tetragonal ordered Zr₀.₅Ti₀.₅As in P4/mmm / r²SCAN / bulk elastic modulus: 113 GPa
GaTi₂N MAX phase / GGA-PBEsol / bulk elastic modulus: 172 GPa; vs experiment: bulk modulus 189 GPa (powder, synchrotron XRD in a diamond anvil cell to 50 GPa)
ZnNi2WO6 in R3 / r²SCAN / bulk elastic modulus: 133 GPa
YZrO3 in C2 / r²SCAN / bulk elastic modulus: 168 GPa